DFT results

wurtzite AlN, under biaxial strain of -2% in the (0001) plane / MEAM (force field) / energy relative to the unstrained cell: 9.852 meV/atom / mean in-plane stress, positive in tension: -7.780 GPa
Ba₂ScTaO₆ (P4/mmm, No. 123), under biaxial strain of -1.2% in the (001) plane / r²SCAN / lowest optical phonon at the zone centre (negative if imaginary): 44.41 cm⁻¹ / mean electronic relative permittivity: 4.649 / long-wavelength refractive index (mean over directions): 2.156
HfZr₄C₂N₃ (R-3m, No. 166), uniaxially strained by +2.4% along [0001] / PBE / mean transverse strain: -0.526 %
Ru₂Rh₃Co₃ (P3m1, No. 156), under biaxial strain of +2% in the (0001) plane / PBEsol / strain normal to the (0001) plane: -1.164 %
ZrPt₂NiSi₄ (Pm, No. 6) / PET-OMat-S (machine-learned potential) / lowest optical phonon at the zone centre (negative if imaginary): 61.67 cm⁻¹
Cs2MnTe2 (Ibam) / r²SCAN / largest spin moment on one atom: 4.391 μB
Ni2Cu3 (C2/m), -1% biaxial strain in the (001) plane / PBEsol (remark: doubtful) / density of states within about 0.2 eV of the Fermi level: 0.749 states/eV per atom
SbBN2 (P3m1) / rev-vdW-DF2 / energy of formation: 0.35 eV/atom
BN (P-6m2), +2% biaxial strain in the (0001) plane / rev-vdW-DF2 / lattice constant a: 2.561 Å / lattice constant c: 6.481 Å / density: 2.239 g/cm³ / mean distance to the nearest neighbour: 1.478 Å / shortest distance from N to its first shell of neighbours: 1.478 Å / longest distance from N to its first shell of neighbours: 1.478 Å; vs experimental value: unstrained BN (zincblende, F-43m): density 3.489 g/cm³ (theoretical (X-ray) density); unstrained BN (α-BN, graphite type, P-6m2): a = 2.504, c = 6.674 Å
diamond-cubic Si, under 8 GPa pressure / GFN1-xTB (tight binding) / volume: 20.4 Å³/atom; vs experimental value: Si (Fd-3m) at ambient pressure: volume 20.02 Å³/atom (298 K, diffraction)
TiBiSc₂O₆ (R32, No. 155) / LDA / theoretical band gap: 0.00 eV
TiSSe, sheet / HSE06 (remark: doubtful: this k-mesh is coarse for a metal) / work function: 5.29 eV
CeRuPO (P4/nmm, No. 129), under 20 GPa pressure / PBEsol / volume: 13.8 Å³/atom
NbTiO₄ (I-4m2, No. 119) / r²SCAN / density of states within about 0.2 eV of the Fermi level: 0.429 states/eV per atom / spin polarisation near the Fermi level: 78.50 % / largest spin moment on one atom: 0.454 μB
Sr₂BiVO₆ (P4/mmm, No. 123) / PBEsol (remark: not the ground state) / net moment: 0.09 μB/atom
CaLi₂ZrS₄ (Pc, No. 7) / PBE (remark: doubtful: it includes the strain energy of another functional's geometry) / energy of formation: -1.60 eV/atom
Co₆MoSi₆ (P6/mmm, No. 191) / PBE / density of states within about 0.4 eV of the Fermi level: 0.665 states/eV per atom
KAlRu2O6 (Imm2), +1% biaxial strain in the (001) plane / LDA (remark: doubtful: the average over energy may be far from the value at the Fermi level itself, and can even change the other way) / density of states within about 0.2 eV of the Fermi level: 0.666 states/eV per atom
Ta₃Nb₃V₂N₈ (P3m1, No. 156), uniaxially strained by -2% along [11-20] / r²SCAN / density of states within about 0.4 eV of the Fermi level: 0.097 states/eV per atom / energy relative to the unstrained cell: 7.664 meV/atom / uniaxial stress, positive in tension: -11.99 GPa
BaVS₃ (P6₃/mmc, No. 194), sheared by +3% between the [0001] and [1-100] axes / PBEsol / density of states within about 0.2 eV of the Fermi level: 0.720 states/eV per atom / spin polarisation near the Fermi level: 81.51 % / largest spin moment on one atom: 0.720 μB / energy relative to the unstrained cell: 0.063 meV/atom / shear stress: 0.038 GPa
InGaScAlO₆ (Cm, No. 8), +1.5% (001) biaxial strain, out-of-plane dimension fixed / PBE / mean distance to the nearest neighbour: 1.894 Å / shortest distance from Sc to its first shell of neighbours: 2.057 Å / longest distance from Sc to its first shell of neighbours: 2.311 Å
CrTi₃ZrN₅ (I4mm, No. 107), under biaxial strain of -1.6% in the (001) plane / HSE06 / largest spin moment on one atom: 2.240 μB
zeta-Fe2N-type W₂C, uniaxially strained by +1.6% along [001] / PBEsol / density of states within about 0.4 eV of the Fermi level: 0.468 states/eV per atom / energy relative to the unstrained cell: 3.909 meV/atom / uniaxial stress, positive in tension: 6.489 GPa
Cs2ClBr (R-3m) / WC (remark: doubtful) / hole mass (harmonic mean over directions): 1.994 m_e
InGa₃Al₂N₆ (P3m1, No. 156), under biaxial strain of +2.4% in the (0001) plane / HSE06@PBE / theoretical band gap: 2.01 eV
CoCu₃ (Pmm2, No. 25) / PBEsol / density of states within about 0.2 eV of the Fermi level: 0.838 states/eV per atom / spin polarisation near the Fermi level: -55.10 % / shear modulus (Hill average): 65.82 GPa / Young's modulus (Hill average): 175.9 GPa / largest spin moment on one atom: 1.413 μB / Drude plasma energy (mean over directions): 5.978 eV
L10 NiFe (P4/mmm, No. 123), uniaxially strained by +2% along [001] / revPBE / net moment: 1.67 μB/atom; vs experimental value: unstrained Fe0.5Ni0.5 (alloy, Fm-3m): saturation moment per atom 1.69 μB (experimental value quoted from Swartzendruber et al.)
AlBPSb (R3m, No. 160), in the unit cell of GaBPSb / HSE06@PBE / theoretical smallest direct gap: 2.084 eV
Fe₃PtPd₂ (P4/mmm, No. 123) / PBEsol / net moment: 1.65 μB/atom
GaAl₂As₃ (Cmcm, No. 63), under 4 GPa pressure / PET-MAD-S 1.6 (machine-learned potential) / volume: 21.0 Å³/atom
GaAlN₂ (P-6m2, No. 187) / r²SCAN / mean electron mass: 0.23 m_e
MgGd₂Ge₂ (P4/mbm, No. 127) / PBE+U / largest spin moment on one atom: 6.940 μB